Calculated properties

Compound	Space group	System	Method	Remark	Average volume per atom [Å3/atom]	experiment
high quartz (O2Si)	-	-1.5% (0001) biaxial strain	non-SCC DFTB (tight binding)	-	12.9	unstrained O2Si (P6222): volume = 13.23 Å³/atom (diffraction)
Sn	I4/mmm, no. 139	-	SevenNet-0 (machine-learned potential)	-	38.7	Sn (I41/amd): volume = 27.05 Å³/atom (diffraction)
In4NP3	R3m, no. 160	uniaxial [1-100] strain of -1%	DFT-PBE	-	23.7	-
CrLa2O6	I-42m, no. 121	-	DFT-PBE	-	16.0	CrLa2O6 (C2/c): volume = 14.26 Å³/atom (diffraction)
O3SnZr	P4mm, no. 99	-	DFT-r2SCAN	-	14.5	-
CoSi4V	R-3m, no. 166	-	PET-OMat-S (machine-learned potential)	-	14.0	-
NiPd	P-6m2, no. 187	-	DFT-PBEsol	-	12.7	-
Cd2Pb2Se5Sn	R3m, no. 160	-	PET-OMAD-S (machine-learned potential)	-	25.4	-
Na2NiO2	Cmc21, no. 36	-	SevenNet-l3i5 (machine-learned potential)	-	12.0	volume = 11.84 Å³/atom (diffraction)
Al3GaN4	Pm, no. 6	uniaxial [100] strain of +1.2%	PET-OMAD-S (machine-learned potential)	-	10.8	-
NbTa2O6	P-3m1	-	DFT-r2SCAN	-	10.2	-
NbSe5Ta	Amm2, no. 38	pressure: 1 GPa	DFT-PBE	-	28.7	-
GeBiInTe4	I-4m2	at 2 GPa	DFT-PBE	-	31.5	-
Na2O	P63/mmc, no. 194	pressure: 0.5 GPa	r2SCAN+SOC	-	12.5	Na2O (Fm-3m) at ambient pressure: volume = 14.25 Å³/atom (diffraction)
beta-NaS	-	+3% (0001) biaxial strain	DFT-PBEsol	-	22.8	unstrained NaS (R-3m): volume = 26.23 Å³/atom (diffraction)
Ga6N5P	P-6m2, no. 187	-	DFT (LDA)	-	16.3	-
Nb2O9Sr3Ti	P-3m1, no. 164	uniaxial [0001] strain of +1.5%	MACE-MPA-0 (machine-learned potential)	-	13.2	-
δ-NTi	-	pressure: 10 GPa	SevenNet-0 (machine-learned potential)	-	9.3	NTi (Fm-3m) at ambient pressure: volume = 9.49 Å³/atom (diffraction)
BiFeO3	R3c, no. 161	+0.5% (0001) biaxial strain	PET-OMat-S (machine-learned potential)	not the ground state	13.0	unstrained BiFeO3 (R3c): volume = 12.40 Å³/atom (10 K, diffraction)
Co3RuSi8	C2/m, no. 12	pressure: 6 GPa	DFT-PBE	-	13.0	-
SrCaTi2O6	I-42m	-3.6% biaxial strain in the (001) plane	DFT-r2SCAN	-	11.0	-
BaSrTi2O6	Amm2	-	DFT-PBEsol	-	12.3	-
pyrochlore La2O7Ti2	-	-	DFT-PBE	-	13.1	La2O7Ti2 (P21): volume = 12.65 Å³/atom (diffraction)
hcp Sc	P63/mmc, no. 194	-	WC	-	23.6	volume = 25.00 Å³/atom (diffraction)